Computed values

Q: What does r²SCANh give for BiO(IO3) (bismuth oxyiodate) (space group #29)?
A: The E_form is -0.7 eV atom⁻¹.

Task: estimate the RPBE result for cubic niobium-tin.
Answer: E_form -0.2 eV atom⁻¹
In experiments on NbSn0.3333 (alloy, Pm-3n), the formation enthalpy is -21.59 kJ/mol (298 K, Knudsen effusion mass spectrometry at high temperature).

Q: What does PBE+D3 give for Cd12Ge17B8O58 (space group #81)?
A: The E_form is -1.7 eV atom⁻¹.

Task: estimate the BEEF-vdW result for Rh2VSn (space group I4/mmm).
Answer: E_form -0.4 eV atom⁻¹